Computed values

rVV10 predicts that CdI2-type HfSe₂ (-0.8% uniaxial strain along [1-100]) has a V/N of 26 Å³/atom.
PET-OMAD-S+D3(BJ) (machine-learned potential) predicts that GeHfO₄ (#14) has a V/N of 11 Å³/atom. As measured, GeHfO4 (I41/a) has a volume of 10.34 Å³/atom (diffraction).
vdW-DF-C09 predicts that Cs2ZnSnTe4 (I-42m) has a V/N of 37 Å³/atom.
r2SCAN meta-GGA predicts that Si₄GeSn₃ (#35) (+4.5% biaxial strain in the (001) plane) has a V/N of 27 Å³/atom.